Simulation summary

r2SCAN+rVV10 predicts that CaLaI₅ (Cmcm, #63) has a bulk modulus K of 16 GPa.
r2SCAN with HSE06 band edges gives PdSi on Cd₂SeTe(110) (remark: this method failed a lab check: a barrier's change between two contacts on one III–V crystal; this method failed a lab check: a barrier's change between two nitrides or other such compounds on Si or Ge) a Schottky barrier Φn of -0.105 eV and a Schottky barrier Φp of 1.20 eV.
r2SCAN+rVV10 gives a BaS(100)/cubic La₂O₃(110) stack a separation work of 0.624 J/m², a shortest nearest-neighbor distance across the interface of 2.62 Å and a potential step due to the interface dipole of 0.783 eV.
r2SCAN+rVV10 with HSE06 band edges predicts that AlSb(110) grown on Ag₂O₃(010) has a valence band lineup (film measured from the substrate) of 1.24 eV and a conduction band lineup (film measured from the substrate) of 1.09 eV.
r2SCAN+rVV10 gives P6/mmm LaGa2(0001) on P63/mmc Mg(0001) a separation work of 1.74 J/m², a shortest nearest-neighbor distance across the interface of 2.75 Å and a work function difference (film minus the substrate) of 0.499 eV.
r2SCAN+rVV10 with HSE06 band edges gives rhombohedral CuAlO₂(01-12) grown on AgI(100) a valence band lineup (film measured from the substrate) of -0.441 eV and a conduction band lineup (film measured from the substrate) of 0.780 eV.
r2SCAN+rVV10 predicts that a hexagonal Co(0001)/InSb(111)A stack (remark: this method failed a lab check: work of separation) has a separation work of 2.00 J/m².
r2SCAN+rVV10 gives a Pt(111)/PbS(111) stack, lattice match 4 (remark: this method failed a lab check: work of separation) a separation work of 0.946 J/m².
r2SCAN+rVV10 predicts that a Zn₂SnO₄(100) [spinel (110)]/TiO₂(110) (P4₂/mnm) stack, lattice match 2 has a separation work of 1.37 J/m², a shortest nearest-neighbor distance across the interface of 1.79 Å and a potential step due to the interface dipole of -0.221 eV.
r2SCAN+rVV10 gives a Pd(100)/Ca(100) stack a separation work of 3.28 J/m², a shortest nearest-neighbor distance across the interface of 2.80 Å and a work function difference (film minus the substrate) of 2.33 eV.
r2SCAN+rVV10 with HSE06 band edges predicts that Na₂PtO₂(011) grown on Dy₂O₂Te(101) (remark: 4f levels left out) has a valence band lineup (film measured from the substrate) of -0.872 eV and a conduction band lineup (film measured from the substrate) of 0.650 eV.
r2SCAN+rVV10 with HSE06 band edges predicts that Fm-3m GeTe(100) on F-43m InP(100), fit 2 has a valence band lineup (film measured from the substrate) of 0.741 eV and a conduction band lineup (film measured from the substrate) of -0.359 eV.
r2SCAN predicts that Pt2Si on Ge(111) has a γ_int of -0.109 J/m².
r2SCAN+rVV10 gives a TiAl(001)/TiC(100) stack a separation work of 4.10 J/m², a shortest nearest-neighbor distance across the interface of 2.11 Å and a work function difference (film minus the substrate) of 0.0146 eV.
r2SCAN+rVV10 with HSE06 band edges gives Pnnm PtO2(010) on C2/m Ga2O3(100) a valence band lineup (film measured from the substrate) of 1.36 eV and a conduction band lineup (film measured from the substrate) of -0.694 eV.
r2SCAN+rVV10 with HSE06 band edges predicts that Bi₂Al₄O₉(010) grown on CuGaS₂(101) has a valence band lineup (film measured from the substrate) of -1.82 eV and a conduction band lineup (film measured from the substrate) of -0.149 eV.
r2SCAN+rVV10 gives a Cr₃C(010)/PtSn₂(111) stack a separation work of 3.19 J/m², a shortest nearest-neighbor distance across the interface of 2.56 Å and a work function difference (film minus the substrate) of 0.294 eV.
r2SCAN+rVV10 with HSE06 band edges gives CdZnTe₂(001) [zincblende (100)] grown on NdOCl(001) (remark: 4f levels left out) a valence band lineup (film measured from the substrate) of 3.04 eV and a conduction band lineup (film measured from the substrate) of -1.37 eV.
r2SCAN+rVV10 predicts that a TaBO₄(100)/cubic HfO₂(111) stack has a separation work of 1.41 J/m², a shortest nearest-neighbor distance across the interface of 1.92 Å and a potential step due to the interface dipole of 1.31 eV.
r2SCAN with HSE06 band edges predicts that ErSb on AlSb(110) (remark: this method failed a lab check: a barrier's change between two contacts on one III–V crystal; this method failed a lab check: a barrier's change between two nitrides or other such compounds on Si or Ge; 4f levels left out) has a Schottky barrier Φn of 1.07 eV and a Schottky barrier Φp of 0.503 eV.
r2SCAN+rVV10 gives a WS₂(0001)/ZnF₂(101) stack a separation work of 0.342 J/m², a shortest nearest-neighbor distance across the interface of 2.94 Å and a potential step due to the interface dipole of -0.406 eV.
r2SCAN+rVV10 predicts that the SnSe monolayer/Sb(01-12) interface has an unrelaxed W_sep of 0.456 J/m², an interlayer spacing at the contact of 3.33 Å, a contact work function of 4.22 eV and a vacuum level shift on adding the 2D layer of -0.0454 eV.
HSE06 + SOC gives a ZnSe/MgSTe (Te content 6.25%) heterostructure, coherently strained to (001)-oriented ZnSe a conduction band lineup (second layer measured from the first layer) of 0.495 eV, a valence band lineup (first layer measured from the second layer) of 0.811 eV, a calculated Eg(first layer) of 2.32 eV and a calculated Eg(second layer) of 3.63 eV.
HSE06 predicts that tetradymite-type Sb2Te2Se (R-3m) has a calculated smallest direct gap of 0.39 eV. In the lab, it shows a band gap of 0.34 eV (296 K, optical transmission).
r2SCAN+rVV10 gives Fm-3m CaF2(110) on P21/c Sr2B2O5(001) a separation work of 1.59 J/m², a shortest nearest-neighbor distance across the interface of 2.26 Å and a potential step due to the interface dipole of -0.244 eV.
r2SCAN+rVV10 gives a HoS(100)/Gd₃NbO₇(010) stack (remark: this method failed a lab check: work of separation) a separation work of 0.895 J/m².
r2SCAN+rVV10 with HSE06 band edges predicts that Na₄OI₂(001) grown on InSb(100) has a valence band lineup (film measured from the substrate) of -1.82 eV and a conduction band lineup (film measured from the substrate) of 1.82 eV.
r2SCAN+rVV10 with HSE06 band edges predicts that Pnnm RuP2(010) on Fm-3m RbI(110) has a valence band lineup (film measured from the substrate) of 1.03 eV and a conduction band lineup (film measured from the substrate) of -2.53 eV.
r2SCAN+rVV10 predicts that a CuPN₂(100)/WSe₂(0001) stack has a separation work of 0.122 J/m², a shortest nearest-neighbor distance across the interface of 2.83 Å and a potential step due to the interface dipole of -0.122 eV.
r2SCAN+rVV10 with HSE06 band edges predicts that As₂Se₃(010) grown on BAs(110) has a valence band lineup (film measured from the substrate) of -0.166 eV and a conduction band lineup (film measured from the substrate) of 0.0443 eV.
r2SCAN+rVV10 predicts that a PdTe₂(0001)/CaSb₂O₆(10-11) stack has a shortest nearest-neighbor distance across the interface of 2.17 Å and a potential step due to the interface dipole of -0.430 eV.
r2SCAN+rVV10 with HSE06 band edges predicts that P21/c Mg3P2O8(011) on C2/m In2Ge2O7(110) has a valence band lineup (film measured from the substrate) of 0.157 eV and a conduction band lineup (film measured from the substrate) of 3.52 eV.